Simulation summary

Formula, Symmetry, measured, Theory, Result
BaV2MoO8, C2/m, -, r2SCAN+U shifted to the HSE06 gap, n(0) 2.20; ε_∞ 4.84; real refractive index (589 nm) 2.46; long-wavelength birefringence 0.034; birefringence (λ = 589 nm) 0.196; direct optical absorption onset E_onset at 1 μm⁻¹ 1.62 eV
Ca2Ag5Ga5, Pmmm, -, r²SCAN, CIE L* 82; a* (CIELAB colour) 0.00; CIELAB b* 0.00; C*_ab 1
AgHg2O2(NO3), Pnma, volume = 14.63 Å³/atom (diffraction), r2SCAN+rVV10, average volume per atom 14 Å³/atom
VNi15Cu4, P4/mmm, -, r²SCAN, orbital-resolved DOS at E_F for V 3d (eV⁻¹ per V atom) 0.82; orbital-resolved DOS at E_F for Ni 3d (eV⁻¹ per Ni atom) 0.81; orbital-resolved DOS at E_F for Cu 3d (eV⁻¹ per Cu atom) 0.25
Mn3Pt12Al, P4/mmm, -, r²SCAN, calculated band gap including spin-orbit coupling 0.00 eV
Sc2CoPt, Fm-3m, -, r²SCAN, average Bader volume of Sc 10.3 Å³; average Bader volume of Co 18.6 Å³; average Bader volume of Pt 28.0 Å³
CaLaAgTe3, P21/m, -, r2SCAN+rVV10, rigidity modulus 22.1 GPa; Young's modulus E 56.3 GPa; Poisson ratio (ν) 0.27; crystal density 5.95 g/cm^3; bulk modulus of elasticity 39.4 GPa; A_U 0.75
Ni2Pd3O8, C2/m, -, r2SCAN+U, net spin moment 0.0 μ_B/atom
TaMoGaC, P-3m1, -, r²SCAN, Mo quadrupolar coupling constant C_Q (absolute value) 0.161 MHz; highest-frequency Mo NQR line 0.048 MHz; electric field gradient V_zz at Ga -12.4 ×10²¹ V/m²; Ga quadrupolar asymmetry parameter η_Q 0.00; Ga quadrupolar coupling constant C_Q (absolute value) 51.4 MHz; highest-frequency Ga NQR line 25.7 MHz
Sc2Mg3Al3, P-6m2, -, r²SCAN, electric field gradient V_zz at Mg -0.79 ×10²¹ V/m²; Mg quadrupolar asymmetry parameter η_Q 0.55; Mg quadrupolar coupling constant C_Q (absolute value) 3.79 MHz; highest-frequency Mg NQR line 1.08 MHz; electric field gradient V_zz at Al 1.97 ×10²¹ V/m²; Al quadrupolar asymmetry parameter η_Q 0.58
FrFeF6, R-3m, -, HSE06, calculated minimum direct energy gap 4.05 eV; calculated band gap including spin-orbit coupling 3.94 eV
ZrFeRh4Zn2, P4/mmm, -, r²SCAN, R at λ = 450 nm 57 %; R at λ = 550 nm 52 %; R at λ = 633 nm 53 %; R at λ = 650 nm 54 %